Simulation summary

Fe2CoPd in P-6m2 by EAM (force field) → volume 12.4 Å³ per atom
La2TiZnSb2O2 in P-4m2, No. 115 by SevenNet-l3i5 (machine-learned potential) → volume 21.9 Å³ per atom
Cd2MnReO6 in Fm-3m, No. 225 by CHGNet 0.3.0 (machine-learned potential) → volume 12.9 Å³ per atom
Ta2CrGe3C6 in P3m1 by MACE-MPA-0 (machine-learned potential) → volume 12.6 Å³ per atom
ordered Ga0.5Al0.5As in Pmc2_1, No. 26 by DFT (r2SCAN) → volume 22.8 Å³ per atom
KReF6 in R-3m, No. 166 by SevenNet-l3i5 (machine-learned potential) → volume 16.7 Å³ per atom
LaCoZn3 in Pm-3m by DFT (r2SCAN) → volume 19.3 Å³ per atom
TlInS in C2/m, No. 12 by DFT (PBEsol) → volume 26.8 Å³ per atom
Sc4Pt3Zn in P4/mmm, No. 123, biaxially strained by +0.8% in the (001) plane by DFT (PBEsol) → volume 17.5 Å³ per atom
ordered GaTe0.5S0.5 in P3m1, No. 156, P3m1 atomic arrangement with 33% mixed pairs by PET-OMAD-S+D3(BJ) (machine-learned potential) → volume 24.0 Å³ per atom
Sr3NiO4 in Pm-3m, No. 221 by AM05+U (remark: not the ground state) → volume 15.4 Å³ per atom
SrO2 in I4/mmm, at 3 GPa by hybrid DFT (HSE06) → volume 13.6 Å³ per atom [measured: SrO2 (I4/mmm) at ambient pressure: volume = 13.76 Å³/atom (diffraction)]
HfScRu in Pmmm, No. 47, -0.75% uniaxial deformation along [010] by DFT (r2SCAN) → volume 18.7 Å³ per atom
MnCo7 in P-6m2, No. 187 by DFT (PBEsol) (remark: doubtful) → volume 10.3 Å³ per atom
NbSnS2Se2 in P-3m1 by r²SCAN+D3(BJ) → volume 22.4 Å³ per atom
NiAs-type aluminium arsenide, biaxially strained by -1% in the (0001) plane by CHGNet 0.3.0 (machine-learned potential) → volume 18.4 Å³ per atom [measured: unstrained AlAs (F-43m): volume = 22.67 Å³/atom (diffraction)]
SrHfP2O8 in P-3m1 by MACE-MPA-0+D3(BJ) (machine-learned potential) → volume 14.2 Å³ per atom
TaW5Mo4 in P4/mmm, No. 123, biaxially strained by -1.5% in the (001) plane by EAM (force field) → volume 15.8 Å³ per atom
KLiCrO4 in I-4, No. 82, biaxially strained by -1% in the (001) plane by DFT (PBEsol) → volume 17.3 Å³ per atom [measured: unstrained KLiCrO4 (Pna21): volume = 15.01 Å³/atom (diffraction)]
LaNiRuSn2 in P4/nmm, No. 129 by DFT (r2SCAN) → volume 21.0 Å³ per atom
YCo2P2 in I4/mmm by DFT-LDA → volume 13.0 Å³ per atom
Na2MnTeO6 in R3, No. 146, collinear AFM, moments changing sign from one (10-10) plane to the next by DFT (r2SCAN) → volume 11.9 Å³ per atom
TiNbN in P4/nmm by DFT (r2SCAN) → volume 12.8 Å³ per atom
Ta2MoRu8Ni in P3m1, No. 156 by DFT (PBEsol) → volume 14.3 Å³ per atom